First-principles data

Ga5PAs4 (#44)
functional: SevenNet-0 (machine-learned potential)
remark: without LO-TO splitting
highest Γ-point phonon frequency: 327 cm-1

thortveitite-type Zn2V2O7
functional: LC-ωPBE
median optical transition energy: 12.90 eV

(110)-oriented Ta5W4 surface (#139), 13.7 Å film
functional: r2SCAN meta-GGA
specific surface energy: 2.92 J/m^2

FePtNi2 (#139)
functional: DFT (PBEsol)
near-Fermi-level density of states (DOS, window half-width ≈ 0.4 eV): 1.008 states/eV per atom
spin polarization near EF: -46.44 %
maximum site-projected spin moment: 2.958 μ_B

Zr4S5SeTe2 (#6), bromine atom occupying a sulfur lattice site (site 5 of 5), 1 in 15
functional: optB88-vdW
near-Fermi-level density of states (DOS, window half-width ≈ 0.4 eV): 0.299 states/eV per atom

(100)-oriented Pb3Sn2SeTe4 surface (#44), 4.5 Å film
functional: r²SCAN+rVV10
ionization potential: 4.58 eV

monoclinic double perovskite MgLa2HfO6, nitrogen atom occupying an oxygen lattice site (site 1 of 3), 1 in 24
functional: HSE06 hybrid DFT
substitution energy: 5.62 eV

Mg2Sc3Pd4, (0001) film, about 9 Å thick (on the ordered crystal's own axes)
functional: r2SCAN meta-GGA
near-Fermi-level density of states (DOS, window half-width ≈ 0.2 eV): 0.655 states/eV per atom

Ga3Se2S (P3m1), P substituting for Se (site 4 of 4), 1 in 12
functional: r²SCAN+D3(BJ)
cell parameter a: 3.711 Å
lattice parameter c: 23.33 Å
mean dopant-site bond length (CN = 3): 2.293 Å
per-atom volume change ΔV/V0: -1.335 %

Co2WSi2 (#69)
functional: SevenNet-l3i5 (machine-learned potential)
elastic constant C11: 203.5 GPa
elastic constant C12: 272.8 GPa
elastic constant C13: 171.9 GPa
elastic constant C33: 328.9 GPa
elastic constant C44: 16.35 GPa

Zr3PtNiAuZn3 (#143)
functional: rev-vdW-DF2
near-Fermi-level density of states (DOS, window half-width ≈ 0.4 eV): 0.628 states/eV per atom

MgY3O (#166)
functional: r2SCAN meta-GGA
cell parameter a: 6.839 Å
lattice parameter c: 8.373 Å

CaSb (R3m), (11-20) surface, 4.8 Å film
functional: HSE06 hybrid DFT
ionization potential: 4.06 eV

Ge3C2 (#44), neutral interstitial hydrogen atom, 30-atom cell
functional: HSE06 hybrid DFT
near-Fermi-level density of states (DOS, window half-width ≈ 0.4 eV): 0.058 states/eV per atom

Y5Zr3N8 (#166), tantalum atom occupying a zirconium lattice site, 1 in 6
functional: DFT (PBEsol)
substitution energy: 1.54 eV

La3Bi2Te (P-3m1), (11-20) surface, 6.9 Å film
functional: r²SCAN+rVV10
near-Fermi-level density of states (DOS, window half-width ≈ 0.2 eV): 0.492 states/eV per atom

Sr5Bi3 (#193), potassium atom occupying a strontium lattice site (14-fold site), 1 in 20
functional: HISS
remark: doubtful: a missing or small moment may come from starting with too little spin, or none
near-Fermi-level density of states (DOS, window half-width ≈ 0.4 eV): 0.223 states/eV per atom

La2Pt3InGa4 (#115), neutral antisite indium on the lanthanum sublattice, 30-atom cell
functional: HSE06 hybrid DFT
near-Fermi-level density of states (DOS, window half-width ≈ 0.4 eV): 0.415 states/eV per atom

Mo3Ru2Ni (#187), neutral vacant nickel site, 54-atom cell, from the pure elements
functional: DFT (PBEsol)
E_f: 2.13 eV

CdAl4SbP3Se (#6)
functional: DFT (PBEsol)
mh* (harmonic average over directions): 0.310 m_0

(110)-oriented TiMo2 surface (#139), 8.8 Å film
functional: r²SCAN+SOC
specific surface energy: 2.59 J/m^2

NbReS4 (#2), two-dimensional crystal, 2 layers
functional: r²SCAN+D3(BJ)
cleavage energy: 0.49 J/m^2

MoPd2Si3 (#26)
functional: PET-OMAD-S (machine-learned potential)
E_form: -0.61 eV atom⁻¹

W2ReS3Se3 (#8)
functional: rVV10
E_form: -0.51 eV atom⁻¹

(10-10)-oriented TiRuP surface (#189), 16.1 Å film
functional: DFT (PBEsol)
specific surface energy: 2.65 J/m^2

MgNiSi (#139)
functional: BEEF-vdW
near-Fermi-level density of states (DOS, window half-width ≈ 0.4 eV): 0.497 states/eV per atom

Mg3Y2CuAu (#38)
functional: DFT-LDA
volume per atom: 21.9 Å³/atom

Pt3TeS2Se3 (#8), two-dimensional crystal, 1 layer
functional: rVV10
E_form: -0.24 eV atom⁻¹

(010)-oriented Ag2Cu3In surface (#8), 9.1 Å film
functional: optB88-vdW
remark: doubtful: it includes the strain energy of another functional's geometry
specific surface energy: 1.34 J/m^2

Pb2SeTe (I41/amd), (100) surface, 9.4 Å film
functional: HISS
calculated energy band gap: 1.15 eV
experimental value: bulk PbSe0.5Te0.5 (alloy, Fm-3m): band gap = 0.3 eV (300 K, optical gap)

CoNiCu2 (#187)
functional: EAM (force field)
remark: without LO-TO splitting
highest Γ-point phonon frequency: 289 cm-1

(010)-oriented Sr2IrAuIn4 surface (#38), 4.5 Å film
functional: HSE06 hybrid DFT
remark: doubtful: it includes the strain energy of another functional's geometry
specific surface energy: 0.86 J/m^2